According to DFT (PBEsol), NbP (space group I41md) (+1% biaxial strain in the (001) plane, other dimensions held) (remark: without LO-TO splitting) has a top optical phonon of 383 cm⁻¹. Experimentally, unstrained NbP (I41md) has a highest zone-centre phonon of 391 cm⁻¹ (single crystal, Raman at room temperature). At the DFT (PBEsol) level, TaNbN (space group P4/nmm) ((110) biaxial strain, ε = -2%) shows a density of states within about 0.2 eV of the Fermi level of 0.500 states/eV per atom, an energy relative to the unstrained cell of 18.39 meV/atom and a mean in-plane stress, positive in tension of -12.07 GPa. At the PBE0@PBE level, ordered Sr0.5Ca0.5O (space group P-6m2) (uniaxial strain ∥ [1-100]: +2%) shows a calculated band gap of 5.62 eV. At the DFT (PBEsol) level, CoCuGaSb (space group Pmc21) ((001) biaxial strain, ε = -1%) shows a lattice constant a of 3.601 Å, a lattice constant b of 5.805 Å, a lattice constant c of 5.759 Å, a density of 8.661 g/cm³, a mean distance to the nearest neighbour of 2.437 Å and a shortest distance from Ga to its first shell of neighbours of 2.359 Å. According to DFT (PBEsol), V2WTiO8 (space group Pm) has an energy of formation of -2.53 eV per atom. According to PET-MAD-S 1.6 (machine-learned potential), YScAl4N6 (space group Cm) (+1.5% biaxial strain in the (001) plane) has an energy relative to the unstrained cell of 3.924 meV/atom and a mean in-plane stress, positive in tension of 4.091 GPa. According to DFT (PBEsol), Cr3Hf2ZrN6 (space group Amm2) (under an applied pressure of 12 GPa) has a longest distance from Zr to its first shell of neighbours of 2.287 Å and a change in volume of -4.150 %. At the GW (G0W0 from PBE) level, GeC3 (space group P-4m2) shows a calculated smallest direct gap of 2.328 eV. At the WC level, La2MoN2O2 (space group P-6m2) shows a density of states within about 0.2 eV of the Fermi level of 0.274 states/eV per atom and a largest spin moment on one atom of 0.793 μB. According to DFT-LDA, InGaAl2N4 (space group P-4m2) has a lowest optical phonon at the zone centre (negative if imaginary) of 119.7 cm⁻¹. At the rigid-ion Morse (force field) level, C2S (space group P21/c) shows a bulk modulus of 80 GPa. In experiments on it, the bulk modulus is 103 GPa (powder). According to DFT (PBE), Mn3Pt9B5 (space group Amm2) has an energy of formation of -0.26 eV per atom. According to DFT (PBE), Sr2CdTeO6 (space group C2/m) (remark: doubtful) has a hole mass (harmonic mean over directions) of 2.557 m_e. At the DFT (PBEsol) level, HfNb2TiC4 (space group C2/m) ((100) biaxial strain, ε = -1.5%) shows a calculated band gap of 0.00 eV. According to DFT (PBE), EuCo2Si2 (space group I4/mmm) (-3% biaxial strain parallel to (001), zero out-of-plane strain) has a calculated band gap of 0.00 eV. Experimentally, unstrained EuCo2Si2 (I4/mmm) has a band gap of 0 eV (a metal, no gap). According to EAM (force field), Fe2Pt3Ni3 (space group P4mm) (uniaxial strain ∥ [001]: -1%) has a volume of 12.2 Å³ per atom. According to r2SCAN meta-GGA, antifluorite potassium selenide has a mean electron mass of 0.34 electron masses. At the DFT (PBE) level, ZnRuP2 (space group R3m) shows a density of states within about 0.2 eV of the Fermi level of 0.702 states/eV per atom and a mean Fermi velocity of 3.853 10⁵ m/s. At the HSE06 hybrid DFT level, InScZnO4 (space group R3m) shows a calculated smallest direct gap of 3.496 eV. According to DFT (PBEsol), HgZnSeTe (space group P3m1) ((11-20) biaxial strain, ε = +3%) has a lattice constant a of 4.379 Å, a lattice constant c of 7.272 Å, a density of 6.689 g/cm³, a mean distance to the nearest neighbour of 2.575 Å, a shortest distance from Zn to its first shell of neighbours of 2.477 Å and a longest distance from Zn to its first shell of neighbours of 2.681 Å. According to DFT (PBEsol), VHfAs2Cl2 (space group P2/m) (under an applied pressure of 0.5 GPa) has a net moment of 0.15 μB per atom. At the PBE+D3(BJ) level, ordered MoS1.5Te0.5 (space group P3m1) shows a calculated band gap of 0.29 eV. According to DFT (PBE), Ge4Se3S (space group Pm-3m) has a shear modulus (Hill average) of 45.52 GPa, a Young's modulus (Hill average) of 108.6 GPa, an elastic constant C11 of 160.9 GPa, an elastic constant C12 of 8.09 GPa, an elastic constant C44 of 31.73 GPa and a Poisson's ratio (Hill average) of 0.193. At the DFT (PBEsol) level, delta-niobium mononitride shows a density of states within about 0.2 eV of the Fermi level of 0.499 states/eV per atom. According to MACE-MPA-0+D3(BJ) (machine-learned potential), ordered In0.5Ga0.5Te (space group R3m) has an elastic constant C44 of 13.95 GPa and a Poisson's ratio (Hill average) of 0.244. According to LDA (VWN), La3NbO7 (space group Cmcm) (remark: doubtful) has a mean electron mass of 1.46 electron masses. At the DFT-LDA level, titanium mononitride (fixed HfN cell) shows a mean distance to the nearest neighbour of 2.232 Å and a mean distance from the Ti site to its 6 nearest neighbours of 2.232 Å. According to WC, ZnSc2PbO6 (space group P-6m2) has a calculated band gap of 0.00 eV. At the DFT (PBE) level, HfNi2 (space group Immm) (fixed VNi2 cell) shows a density of states within about 0.2 eV of the Fermi level of 0.583 states/eV per atom and a mean Fermi velocity of 4.592 10⁵ m/s. At the DFT (PBEsol) level, AuCuSn8 (space group C222) shows a lattice constant a of 6.437 Å. According to DFT (PBE), rorisite (CaFCl) has an elastic constant C33 of 42.94 GPa, an elastic constant C44 of 27.70 GPa, a Poisson's ratio (Hill average) of 0.292, a longitudinal speed of sound in a polycrystal of 5.080 km/s, a transverse speed of sound in a polycrystal of 2.753 km/s and an elastic Debye temperature of 350.9 K. At the PET-OMAD-S (machine-learned potential) level, NiCu4 (space group C2/m) ((001) biaxial strain, ε = -3%) shows an energy relative to the unstrained cell of 14.05 meV/atom and a mean in-plane stress, positive in tension of -7.401 GPa.